First-principles data

Task: estimate the DFT (LDA) result for tetragonal K₂SnCl₆ (space group P4/mnc, tetragonal).
Answer: calculated band gap 2.44 eV

Q: What does GFN1-xTB (tight binding) give for GeSi₇ (space group Cmm2, orthorhombic) (at a pressure of 4.5 GPa) (remark: without LO-TO splitting)?
A: The highest zone-center phonon frequency is 508 cm⁻¹.

Task: estimate the MS2 result for HfSe2 (space group P42/nmc) (at 2 GPa).
Answer: volume 22.7 Å³ per atom

Q: What does DFT-PBE give for Si₃Ge₃N₈ (space group Pm, monoclinic) ((001) biaxial strain, ε_∥ = +1%, ε_⊥ = 0)?
A: The hole mass (harmonic mean over directions) is 1.267 m_e and the mean in-plane stress, positive in tension is 4.634 GPa.

Q: What does DFT-r2SCAN give for GeBiGaSe₄ (space group I-4m2, tetragonal)?
A: The density of states at the Fermi level is 0.219 states/eV per atom.

Task: estimate the PET-OMAD-S+D3(BJ) (machine-learned potential) result for In₂Ga₂SSe₃ (space group R3m, rhombohedral).
Answer: bulk modulus 38 GPa

Q: What does DFT (LDA) give for 1T-NbSe₂ ((0001) biaxial strain, ε_∥ = -3%, ε_⊥ = 0)?
A: The density of states within about 0.2 eV of the Fermi level is 0.514 states/eV per atom and the mean Fermi velocity is 5.662 10⁵ m/s.

Task: estimate the DFT-r2SCAN result for In₄GaAlP₆ (space group Cm, monoclinic) ([100] axis strained by +3%, remaining dimensions unchanged).
Answer: mean electron effective mass 0.11 electron masses

Q: What does DFT-r2SCAN give for PtSn₄ (space group Ccce, orthorhombic)?
A: The density of states within about 0.2 eV of the Fermi level is 0.278 states/eV per atom.

Q: What does DFT-PBE give for LaZnPO (space group P4/nmm, tetragonal) ((100)-plane biaxial strain: -0.5%)?
A: The mean electron effective mass is 0.25 electron masses.

Q: What does DFT-PBE give for LaGaSc2O6 (space group R3)?
A: The elastic constant C33 is 205.8 GPa, the elastic constant C44 is 59.91 GPa, the Poisson's ratio (Hill average) is 0.311, the longitudinal speed of sound in a polycrystal is 6.622 km/s, the transverse speed of sound in a polycrystal is 3.465 km/s and the elastic Debye temperature is 499.5 K.

Task: estimate the DFT-r2SCAN result for BaAlPb (space group P-6m2, hexagonal).
Answer: lowest optical phonon at the zone centre (negative if imaginary) -62.19 cm⁻¹

Task: estimate the DFT-PBE result for Co3PtSi4 (space group R3) (at 4 GPa).
Answer: volume 11.6 Å³ per atom

Q: What does DFT-r2SCAN give for Nb₄As₃P (space group C2, monoclinic) ((010)-plane biaxial strain: -1.6%)?
A: The longest distance from Nb to its first shell of neighbours is 2.620 Å and the strain normal to the (010) plane is 1.563 %.

Q: What does rVV10 give for Zr2CH (space group R-3m)?
A: The formation energy is -0.69 eV per atom.

Task: estimate the DFT-PBE result for AgCuCl₂ (space group P3m1, trigonal).
Answer: lattice constant a 3.946 Å, lattice constant c 6.921 Å, density 4.312 g/cm³, mean distance to the nearest neighbour 2.398 Å, shortest distance from Ag to its first shell of neighbours 2.556 Å and longest distance from Ag to its first shell of neighbours 2.625 Å

Task: estimate the PET-OMAD-S (machine-learned potential) result for Nb₅Al₂C₃ (space group R-3m, rhombohedral).
Answer: bulk modulus 172 GPa

Q: What does DFT-r2SCAN give for an ultrathin sheet of Fe₂SbPSe₆?
A: The largest spin moment on one atom is 1.156 μB.

Task: estimate the SevenNet-0 (machine-learned potential) result for C15 ZrMn₂.
Answer: shear modulus (Hill average) 16.73 GPa, Young's modulus (Hill average) 48.63 GPa, elastic constant C11 203.5 GPa, elastic constant C12 157.8 GPa, elastic constant C44 13.54 GPa and Poisson's ratio (Hill average) 0.453

Q: What does MACE-MPA-0+D3(BJ) (machine-learned potential) give for ScInGa2O6 (space group R3)?
A: The elastic constant C44 is 68.53 GPa, the Poisson's ratio (Hill average) is 0.309, the longitudinal speed of sound in a polycrystal is 6.691 km/s, the transverse speed of sound in a polycrystal is 3.518 km/s and the elastic Debye temperature is 526.9 K.

Task: estimate the DFT-PBEsol result for LiZn₄PBi₂ (space group P4/mmm, tetragonal) (at a pressure of 1.5 GPa).
Answer: volume 25.4 Å³ per atom

Q: What does DFT-r2SCAN give for Ti2N (space group R-3m)?
A: The calculated band gap is 0.00 eV.

Q: What does SevenNet-0+D3(BJ) (machine-learned potential) give for LaY₂LuO₆ (space group P3m1, trigonal)?
A: The formation energy is -3.60 eV per atom.

Task: estimate the DFT-r2SCAN result for PdFe₂ (space group Fmmm, orthorhombic).
Answer: density of states within about 0.2 eV of the Fermi level 0.830 states/eV per atom, mean Fermi velocity 3.473 10⁵ m/s, spin polarisation near the Fermi level -67.40 % and largest spin moment on one atom 3.066 μB

Q: What does DFT (LDA) give for SrBaF₄ (space group P4/mmm, tetragonal)?
A: The mean electron effective mass is 0.53 electron masses.

Task: estimate the DFT-PBE result for Ba₃In₂O₆ (space group I4/mmm, tetragonal) ((100)-plane biaxial strain: -2.4%).
Answer: calculated smallest direct gap 1.388 eV

Task: estimate the DFT-PBEsol result for fluorite-type Al₂Cu (space group Fm-3m, cubic) (Fm-3m starting geometry).
Answer: volume 15.7 Å³ per atom
Experimentally, Al2Cu (I4/mcm) has a volume of 14.96 Å³/atom (diffraction).

Task: estimate the r²SCAN+D3(BJ) result for Al₃N₂P (space group P3m1, trigonal) (remark: doubtful: it includes the strain energy of another functional's geometry).
Answer: formation energy -1.07 eV per atom

Q: What does DFT-PBE give for Zn₈SSe₄Te₃ (space group P3m1, trigonal)?
A: The calculated band gap is 0.32 eV.

Q: What does DFT-PBE give for Mo₃InTe₃ (space group P6₃/m, hexagonal)?
A: The lowest optical phonon at the zone centre (negative if imaginary) is 28.43 cm⁻¹.

Task: estimate the DFT-PBEsol result for Ruddlesden-Popper Sr₂SnO₄ (space group I4/mmm, tetragonal) ((110)-plane biaxial strain: +0.8%).
Answer: energy relative to the unstrained cell 1.192 meV/atom and mean in-plane stress, positive in tension 1.781 GPa

Task: estimate the DFT-PBEsol result for NbMoN₂ (space group P-6, hexagonal).
Answer: volume 10.9 Å³ per atom